DFT results

formula & symmetry & system & experiment & functional & remark & result \\
\hline
Ga$_2$Cu$_2$Se$_3$Te & C2, No. 5 & +1.2% shear strain between [100] and [010] & - & DFT-PBEsol & - & minimum optical phonon frequency ω$_{min}$ at the Γ point (imaginary modes negative) 60.06 cm⁻¹ \\
Cd$_3$Nb & Pm-3m, No. 221 & - & volume = 18.72 Å³/atom (diffraction) & DFT-r2SCAN & - & V/N 19.5 Å³ per atom \\
Ga$_2$SrH$_2$ & P-3m1, No. 164 & - & volume = 15.71 Å³/atom (diffraction) & DFT-PBEsol & - & V/N 15.0 Å³ per atom \\
Cs2RbNa3As2 & R-3m & - & - & N12-SX & - & V/N 39.2 Å³ per atom \\
Mg$_3$PCl$_3$ & Pm, No. 6 & - & - & DFT-r2SCAN & without LO-TO splitting & highest-frequency Γ mode without LO–TO splitting 439 cm⁻¹ \\
HgCdSTe & Cm, No. 8 & - & - & DFT-HSE06 & - & calculated smallest direct gap 0.638 eV; directional harmonic mean hole mass ⟨1/m$_h$*⟩⁻¹ 0.167 m₀ \\
LiI & P-3m1 & +1% uniaxial strain along [1-100], other dimensions held & unstrained LiI (Fm-3m): band gap = 5.9 eV & DFT (LDA) & - & calculated bandgap 3.90 eV \\
Sn$_3$Si$_2$Ge$_4$C$_3$ & Cm, No. 8 & - & - & DFT-PBEsol & - & B$_0$ 94 GPa \\
ZrCu$_2$RbKTe$_4$ & P2, No. 3 & - & - & DFT-PBEsol & - & minimum optical phonon frequency ω$_{min}$ at the Γ point (imaginary modes negative) 54.57 cm⁻¹ \\
Mo$_3$Ti$_3$Ge$_2$Si & P-62m, No. 189 & - & - & DFT (LDA) & without LO-TO splitting & highest-frequency Γ mode without LO–TO splitting 466 cm⁻¹ \\
InNaAg$_2$I$_4$ & P2/m, No. 10 & - & - & DFT (LDA) & - & CBM effective mass 0.29 m₀ \\
CdHg$_4$Se$_2$Te$_3$ & Imm2, No. 44 & +0.5% biaxial strain in the (010) plane & - & DFT-r2SCAN & without LO-TO splitting & highest-frequency Γ mode without LO–TO splitting 166 cm⁻¹ \\
NbTaBa$_3$O$_8$ & R3m, No. 160 & - & - & DFT-HSE06 & doubtful: it includes the strain energy of another functional's geometry & mixing enthalpy with respect to R-3m Ba$_3$Nb$_2$O$_8$ and R-3m Ba$_3$Ta$_2$O$_8$ 0.041 meV/atom \\
CuCaO$_2$ & P4/mmm, No. 123 & +1% biaxial strain in the (100) plane & - & DFT-r2SCAN & - & minimum optical phonon frequency ω$_{min}$ at the Γ point (imaginary modes negative) 127.1 cm⁻¹ \\
Al$_4$Ca$_2$Se$_3$S$_5$ & P1, No. 1 & - & - & DFT (LDA) & doubtful: it includes the strain energy of another functional's geometry & formation energy from the elements -1.40 eV per atom \\
RhCr$_3$ & Pm-3m, No. 221 & - & RhCr3 (A15, Pm-3n): band gap = 0 eV (a metal, no gap) & DFT-PBEsol & - & calculated bandgap 0.00 eV \\
Mg3Pt2Cu & Cmmm & - & - & PET-OMat-S (machine-learned potential) & - & Hill-averaged shear modulus G$_H$ 24.70 GPa; isotropic Young's modulus in the Voigt–Reuss–Hill (VRH) scheme 68.41 GPa; VRH Poisson's ratio 0.385; polycrystalline longitudinal sound velocity 3.786 km s⁻¹; transverse sound velocity v$_t$ of the polycrystalline aggregate 1.638 km s⁻¹; elastic-constant Debye temperature T$_D$ 219.4 K \\
GaAu$_2$LuS$_4$ & I-4, No. 82 & - & - & MVS & - & directional harmonic mean hole mass ⟨1/m$_h$*⟩⁻¹ 1.901 m₀ \\
Pd$_3$ScAl$_2$ & P4/mmm, No. 123 & - & - & PET-OMAD-S (machine-learned potential) & - & B$_0$ 137 GPa \\
Zn$_2$Pt$_2$Rh$_2$VNb & C222, No. 21 & - & - & SevenNet-0 (machine-learned potential) & - & Hill-averaged shear modulus G$_H$ 34.12 GPa; isotropic Young's modulus in the Voigt–Reuss–Hill (VRH) scheme 96.34 GPa; highest Γ-point phonon frequency of the simulation cell 199.1 cm⁻¹; mixing enthalpy with respect to I-4m2 NbRhPtZn and I-4m2 VRhPtZn -10.86 meV/atom; VRH Poisson's ratio 0.412; polycrystalline longitudinal sound velocity 4.321 km s⁻¹ \\
KCsAsH & P3m1, No. 156 & - & - & DFT-r2SCAN & - & directional harmonic mean hole mass ⟨1/m$_h$*⟩⁻¹ 1.672 m₀ \\
α-Sn & Fd-3m, No. 227 & - & band gap = 0 eV (at an unstated temperature) & v2-sregTM & - & calculated bandgap 0.00 eV \\
Mg5SSeTe3 & R3m & - & - & DFT (LDA) & doubtful: it includes the strain energy of another functional's geometry & formation energy from the elements -1.00 eV per atom \\
Pd$_6$YSb & P4/mmm, No. 123 & - & - & DFT-r2SCAN & - & lattice constant a 5.703 Å; cell parameter along the c axis 4.096 Å; density ρ 10.58 g cm⁻³; ⟨d$_{NN}$⟩ 2.837 Å \\
Rb2ThAu2Te4 & C2/m & - & - & DFT-r2SCAN & doubtful & one-third of the trace of the high-frequency dielectric tensor 6.566; mean long-wavelength refractive index 2.562 \\
CdAs$_2$ & I4$_1$22, No. 98 & -4.5% biaxial strain in the (110) plane & - & DFT-PBEsol & - & calculated smallest direct gap 0.778 eV \\
Ga$_2$PbTe$_4$ & Cccm, No. 66 & - & - & DFT-HSE06 & - & formation energy from the elements -0.43 eV per atom \\
NiAgTe$_2$ & R-3m, No. 166 & - & - & TM & doubtful: it includes the strain energy of another functional's geometry & formation energy from the elements -0.08 eV per atom \\
Na2TiCrTe4 & P2/m & - & - & PBEsol+DMFT & - & largest lasting magnetic moment of any d shell in the paramagnetic regime 3.694 Bohr magnetons; largest instantaneous d-shell magnetic moment 3.862 Bohr magnetons \\
CoW$_2$Ti & Imm2, No. 44 & - & - & MACE-MPA-0 (machine-learned potential) & without LO-TO splitting & highest-frequency Γ mode without LO–TO splitting 253 cm⁻¹ \\
TaW2N3 & P63mc & - & - & vdW-DF-cx & doubtful: it includes the strain energy of another functional's geometry & formation energy from the elements -0.39 eV per atom \\
Tl$_3$H$_2$Br & Immm, No. 71 & at 1.5 GPa & - & DFT-HSE06 & - & calculated bandgap 0.00 eV \\